compound & symmetry & system & functional & remark & result & expt. \\
\hline
Hf$_2$ZrSiO$_8$ & Amm2 & - & PBEsol & - & ρ 7.849 g/cm3; ⟨d$_{NN}$⟩ 1.914 Å; lattice constant a 3.641 Å; b-axis length 6.592 Å; unit-cell parameter c 10.65 Å; ⟨d$_{NN}$⟩ (Si site, 4-fold coordination) 1.830 Å & - \\
SnGeTe$_2$ & P4/mmm & - & PET-OMAD-S (machine-learned potential) & - & ΔH$_f$ -0.2 eV/atom & - \\
ScGe2SbSe5 & P3m1 & - & rev-vdW-DF2 & doubtful & CBM effective mass 0.58 m0 & - \\
MnVC$_2$ & P$\bar{6}$m2 & -3% uniaxial deformation along [0001], cell otherwise fixed & PBEsol & - & ⟨d$_{NN}$⟩ 1.986 Å; shortest Mn nearest-neighbour distance 1.960 Å; d$_{max}$ from Mn to its first coordination shell 1.960 Å & - \\
BaSnN$_3$ & Imma & in the unit cell of BaSnO$_3$ & vdW-DF2 & - & density of electronic states g(E) within roughly 0.4 eV on either side of the Fermi level 1.036 states/eV per atom & - \\
Al$_4$PAs$_3$ & Pmm2 & - & PBEsol & - & ΔH$_f$ -0.5 eV/atom & - \\
GeBiSbTe4 & - & free-standing 2D crystal, uniaxially strained by +3% along a shortest lattice vector, transverse dimensions unchanged & PBE & - & strain energy 4.986 meV per atom; 2D uniaxial stress σ (positive in tension) 2.361 N/m & - \\
Li$_3$Sb & P4/mmm & - & PBEsol & - & atomic volume 18 Å^3/atom & Li3Sb (Fm-3m): volume 17.75 Å³/atom (diffraction) \\
GaAlNP & P3m1 & +2.4% uniaxial deformation along [11$\bar{2}$0], cell otherwise fixed & LDA & without LO-TO splitting & top zone-centre optical mode 661 cm^-1 & - \\
ScInN$_2$ & P3m1 & - & r2SCAN & - & static dielectric constant ε$_0$ 12 & - \\
TiO$_2$(B) & - & -1.6% equibiaxial strain in (001) & PBE & - & atomic volume 12 Å^3/atom & unstrained TiO2 (P42/mnm): volume 10.39 Å³/atom (diffraction) \\
V2O5 & I4/mmm & on the lattice of Ta2O5 & optB88-vdW & - & magnetic moment per atom 0.0 μB/atom & - \\
Sb$_2$Se$_2$Te & - & two-dimensional crystal & PBEsol & - & computed band-gap energy 0.7 eV & - \\
cubic ZrO$_2$ & Fm$\bar{3}$m & pressurized to 7.5 GPa & PBEsol & - & CBM effective mass 0.73 m0 & - \\
AgCu$_2$Sn & Amm2 & +1.5% equibiaxial strain in (100) & PET-MAD-S 1.6 (machine-learned potential) & - & atomic volume 16 Å^3/atom & - \\
W2MoSi6 & C222 & +1% biaxial strain in the (001) plane & PBE & - & atomic volume 14 Å^3/atom & - \\